compound, space group, case, experiment, functional, remark, result
La2ScGaO6, #225, -, -, rSCAN, doubtful: it includes the strain energy of another functional's geometry, formation energy per atom -3.4 eV per atom
cadmium metagermanate (CdGeO3), #167, -, -, PBEsol, -, formation energy per atom -1.5 eV per atom
rubidium bromide (RbBr), #221, (001) plane strained biaxially by -2%, "RbBr (Fm-3m): highest zone-centre phonon = 88 cm⁻¹ (film, far-infrared transmission)", PBEsol+D3(BJ), without LO-TO splitting, highest phonon wavenumber at q = 0 (without LO–TO splitting) 99 cm⁻¹
BaMnGe, #129, -, volume = 26.93 Å³/atom (diffraction), CHGNet 0.3.0 (machine-learned potential), -, V/N 31 Å³ per atom